DFT results

Calculations on SiIn (space group I-4m2) (at 2 GPa) with GGA-PBEsol yield a lattice constant a of 5.275 Å, a lattice constant c of 2.886 Å, a density of 5.911 g/cm³, a mean distance to the nearest neighbour of 2.734 Å, a shortest distance from Si to its first shell of neighbours of 2.734 Å and a longest distance from Si to its first shell of neighbours of 2.886 Å.

With PBE+U, we obtain for KCoFeF6 (space group P321, no. 150) a lattice constant a of 9.225 Å and a lattice constant c of 5.446 Å.

Calculations on InGaNAs (space group P3m1, no. 156) with GGA-PBEsol yield a lattice constant a of 3.713 Å, a lattice constant c of 12.66 Å, a density of 6.010 g/cm³ and a mean distance to the nearest neighbour of 2.191 Å.

Measurements on TiO2 (Pbcn) find a = 4.531, b = 5.501, c = 4.906 Å (powder, on the paper's own axes). Measurements on unstrained TiO2 (columbite TiO2-II, Pbcn) find a density of 4.33 g/cm³. Calculations on TiO2-II (space group Pbcn, no. 60) (uniaxial strain ε = +0.8% along [001]) with GGA-PBE yield a lattice constant a of 4.568 Å, a lattice constant b of 5.564 Å, a lattice constant c of 4.970 Å, a density of 4.199 g/cm³, a mean distance to the nearest neighbour of 1.882 Å and a shortest distance from Ti to its first shell of neighbours of 1.882 Å.

With GGA-PBEsol, we obtain for ordered Cd0.375Zn0.625 (space group Pmm2, no. 25) a lattice constant a of 2.860 Å, a lattice constant b of 9.095 Å, a lattice constant c of 5.134 Å, a density of 8.258 g/cm³, a mean distance to the nearest neighbour of 2.764 Å and a shortest distance from Cd to its first shell of neighbours of 2.795 Å.

With GGA-PBE, we obtain for CdSn3S4 (space group R-3m, no. 166) (uniaxial strain ε = +1.5% along [0001]) a lattice constant a of 4.068 Å, a lattice constant c of 40.36 Å, a density of 5.139 g/cm³, a mean distance to the nearest neighbour of 2.873 Å, a shortest distance from Cd to its first shell of neighbours of 2.799 Å and a longest distance from Cd to its first shell of neighbours of 2.799 Å.

With GGA-PBE, we obtain for ordered PbZr0.5Ti0.5O3 (space group Pmm2, no. 25) a lattice constant a of 4.034 Å, a lattice constant b of 7.987 Å, a density of 7.520 g/cm³, a mean distance to the nearest neighbour of 2.044 Å, a shortest distance from O to its first shell of neighbours of 1.754 Å and a longest distance from O to its first shell of neighbours of 2.126 Å.

With GGA-PBEsol, we obtain for GdLuO3 (space group P3m1, no. 156) a lattice constant a of 3.618 Å, a lattice constant c of 5.746 Å, a density of 9.691 g/cm³ and a mean distance to the nearest neighbour of 2.237 Å.

Calculations on Tl3NbS2Se2 (space group Fmm2, no. 42) (-1.2% (001) biaxial strain) with GGA-PBEsol yield a lattice constant a of 10.33 Å, a lattice constant b of 11.11 Å, a lattice constant c of 7.783 Å, a density of 6.904 g/cm³, a mean distance to the nearest neighbour of 2.591 Å and a shortest distance from Tl to its first shell of neighbours of 3.037 Å.

As measured, Al2O3 (C2/m) has a = 11.795, b = 2.91, c = 5.621 Å (powder, diffraction structure refinement, on the paper's own axes). As measured, unstrained Al2O3 (θ, C2/m) has a density of 3.69 g/cm³. With GGA-PBEsol, we obtain for θ-Al2O3 (space group C2/m) (+2.4% uniaxial strain along [001]) a lattice constant a of 11.65 Å, a lattice constant b of 2.921 Å, a lattice constant c of 5.772 Å, a density of 3.567 g/cm³, a mean distance to the nearest neighbour of 1.796 Å and a shortest distance from Al to its first shell of neighbours of 1.763 Å.

With r²SCAN, we obtain for ordered Si0.5Ge0.3Sn0.2 (space group R3m, no. 160) (uniaxial strain ε = -2.4% along [0001]) a lattice constant a of 4.075 Å, a lattice constant c of 48.57 Å, a density of 4.248 g/cm³, a mean distance to the nearest neighbour of 2.416 Å, a shortest distance from Si to its first shell of neighbours of 2.326 Å and a longest distance from Si to its first shell of neighbours of 2.552 Å.

With DFT-LDA, we obtain for HfSnGeSiO8 (space group P-1, no. 2) a lattice constant a of 4.546 Å, a lattice constant b of 5.416 Å, a lattice constant c of 5.423 Å, a density of 7.123 g/cm³ and a mean distance to the nearest neighbour of 1.852 Å.

With GGA-PBEsol, we obtain for ordered TiGa0.5Al0.5 (space group Cmmm, no. 65) (+1.5% (100) biaxial strain) a lattice constant a of 5.508 Å, a lattice constant b of 8.074 Å, a lattice constant c of 2.841 Å, a density of 5.058 g/cm³, a mean distance to the nearest neighbour of 2.754 Å and a shortest distance from Ga to its first shell of neighbours of 2.754 Å.

With GGA-PBE, we obtain for LuLaIr6B4 (space group P6/mmm) a lattice constant a of 5.472 Å, a lattice constant c of 6.375 Å, a density of 15.17 g/cm³ and a mean distance to the nearest neighbour of 2.381 Å.

In experiments on unstrained LaOBiS2 (tetragonal layered, CeOBiS2 type, P4/nmm), a = 4.065, c = 13.861 Å (300 K, synchrotron powder XRD). With PBE+D3(BJ), we obtain for tetragonal LaOBiS2 (uniaxial strain ε = +0.75% along [110]) a lattice constant a of 4.035 Å, a lattice constant c of 13.88 Å, a density of 6.294 g/cm³, a mean distance to the nearest neighbour of 2.521 Å, a shortest distance from S to its first shell of neighbours of 2.500 Å and a longest distance from S to its first shell of neighbours of 2.879 Å.

As measured, NbN (P-6m2) at ambient pressure has a = 2.94, c = 2.79 Å (diffraction). As measured, NbN (hexagonal) at ambient pressure has a density of 8.4 g/cm³. With r²SCAN, we obtain for WC-type NbN (space group P-6m2, no. 187) (pressurized to 6 GPa) a lattice constant a of 2.934 Å, a lattice constant c of 2.862 Å, a density of 8.318 g/cm³, a mean distance to the nearest neighbour of 2.218 Å, a shortest distance from N to its first shell of neighbours of 2.218 Å and a longest distance from N to its first shell of neighbours of 2.218 Å.

Measurements on unstrained MgTe (wurtzite, P63mc) find a = 4.529 Å and a density of 3.85 g/cm³. With GGA-PBEsol, we obtain for wurtzite MgTe (-1% (11-20) biaxial strain) a lattice constant a of 4.541 Å, a lattice constant c of 7.340 Å, a density of 3.809 g/cm³, a mean distance to the nearest neighbour of 2.777 Å, a shortest distance from Mg to its first shell of neighbours of 2.777 Å and a longest distance from Mg to its first shell of neighbours of 2.783 Å.

With DFT-LDA, we obtain for ordered Ba0.5Ca0.5HfO3 (space group I4mm, no. 107) a lattice constant a of 5.756 Å, a lattice constant c of 8.292 Å, a density of 7.621 g/cm³ and a mean distance to the nearest neighbour of 2.131 Å.

Calculations on ordered Ga0.75Al0.25Sb (space group Cm, no. 8) (-1.2% (001) biaxial strain) with GGA-PBEsol yield a lattice constant a of 14.20 Å, a lattice constant b of 4.283 Å, a lattice constant c of 7.558 Å, a density of 5.300 g/cm³, a mean distance to the nearest neighbour of 2.633 Å and a shortest distance from Sb to its first shell of neighbours of 2.629 Å.

Calculations on HfTiC (space group R3m, no. 160) (-0.5% (0001) biaxial strain) with GGA-PBE yield a lattice constant a of 3.183 Å, a lattice constant c of 15.11 Å, a density of 8.960 g/cm³, a mean distance to the nearest neighbour of 2.171 Å, a shortest distance from Hf to its first shell of neighbours of 2.268 Å and a longest distance from Hf to its first shell of neighbours of 2.268 Å.

In the lab, Ba4Ti2PtO10 (Cmce) shows a = 5.77, b = 13.33, c = 13.09 Å (on the paper's own axes). With GGA-PBEsol, we obtain for Ba4Ti2PtO10 (space group Cmce) (+2% uniaxial strain along [010]) a lattice constant a of 5.715 Å, a lattice constant b of 13.53 Å, a lattice constant c of 12.95 Å, a density of 6.636 g/cm³, a mean distance to the nearest neighbour of 2.115 Å and a shortest distance from O to its first shell of neighbours of 1.786 Å.

Calculations on Li3Ag3PAs (space group P3m1, no. 156) (uniaxial strain ε = +1% along [0001]) with GGA-PBEsol yield a lattice constant a of 4.381 Å, a lattice constant c of 7.895 Å, a density of 5.698 g/cm³, a mean distance to the nearest neighbour of 2.581 Å, a shortest distance from Ag to its first shell of neighbours of 2.532 Å and a longest distance from Ag to its first shell of neighbours of 2.951 Å.

With GGA-PBEsol, we obtain for MnRhNiSn (space group F-43m, no. 216) (pressurized to 10 GPa) a lattice constant a of 6.005 Å, a density of 10.28 g/cm³, a mean distance to the nearest neighbour of 2.600 Å, a shortest distance from Sn to its first shell of neighbours of 2.600 Å, a longest distance from Sn to its first shell of neighbours of 2.600 Å and a change in volume of -4.862 %.

Calculations on TaVO5 (space group I4mm, no. 107) with GGA-PBE yield a lattice constant a of 5.137 Å, a lattice constant c of 9.216 Å, a density of 4.259 g/cm³ and a mean distance to the nearest neighbour of 1.814 Å.

Calculations on HfTiPtSe6 (space group P3m1) (+4.5% biaxial strain in the (0001) plane) with PBE+D3(BJ) yield a lattice constant a of 3.825 Å, a lattice constant c of 16.39 Å, a density of 7.159 g/cm³, a mean distance to the nearest neighbour of 2.614 Å, a shortest distance from Pt to its first shell of neighbours of 2.536 Å and a longest distance from Pt to its first shell of neighbours of 2.537 Å.

With GGA-PBEsol, we obtain for WTi3O8 (space group C222, no. 21) (-3% (010) biaxial strain) a lattice constant a of 5.277 Å, a lattice constant b of 10.01 Å, a lattice constant c of 5.279 Å, a density of 5.426 g/cm³, a mean distance to the nearest neighbour of 1.919 Å and a shortest distance from O to its first shell of neighbours of 1.897 Å.

Calculations on ZrNb5N6 (space group Cmmm, no. 65) (pressurized to 3 GPa) with r²SCAN yield a lattice constant a of 4.406 Å, a lattice constant b of 13.34 Å, a lattice constant c of 4.436 Å, a density of 8.146 g/cm³, a mean distance to the nearest neighbour of 2.182 Å and a shortest distance from N to its first shell of neighbours of 2.155 Å.

In experiments on unstrained Sr2MgWO6 (I4/m), a = 5.585, c = 7.946 Å (powder X-ray diffraction). Calculations on tetragonal Sr2MgWO6 (uniaxial strain ε = -1% along [001]) with DFT-LDA yield a lattice constant a of 5.514 Å, a lattice constant c of 7.823 Å, a density of 6.694 g/cm³, a mean distance to the nearest neighbour of 2.050 Å, a shortest distance from O to its first shell of neighbours of 1.909 Å and a longest distance from O to its first shell of neighbours of 2.032 Å.

Calculations on LiLaHfTiO6 (space group F-43m, no. 216) (pressurized to 2.5 GPa) with GGA-PBE yield a lattice constant a of 7.945 Å, a density of 6.200 g/cm³, a mean distance to the nearest neighbour of 2.121 Å, a shortest distance from Ti to its first shell of neighbours of 1.936 Å, a longest distance from Ti to its first shell of neighbours of 1.936 Å and a change in volume of -1.368 %.

Calculations on ordered Ta0.25Nb0.75As0.5P0.5 (space group Pmm2, no. 25) (-2.4% (001) biaxial strain) with r²SCAN yield a lattice constant a of 3.307 Å, a lattice constant b of 3.315 Å, a lattice constant c of 11.89 Å, a density of 8.555 g/cm³, a mean distance to the nearest neighbour of 2.544 Å and a shortest distance from P to its first shell of neighbours of 2.522 Å.

With GGA-PBE, we obtain for ordered RuGe0.75Si0.25 (space group R3, no. 146) (-1% (0001) biaxial strain) a lattice constant a of 6.830 Å, a lattice constant c of 8.381 Å, a density of 9.568 g/cm³, a mean distance to the nearest neighbour of 2.444 Å, a shortest distance from Si to its first shell of neighbours of 2.432 Å and a longest distance from Si to its first shell of neighbours of 2.446 Å.

With GGA-PBEsol, we obtain for LaTaO4 (space group P-4m2) (at 4 GPa) a lattice constant a of 3.583 Å, a lattice constant c of 5.622 Å, a density of 8.829 g/cm³, a mean distance to the nearest neighbour of 2.154 Å and a mean distance from the La site to its 8 nearest neighbours of 2.429 Å.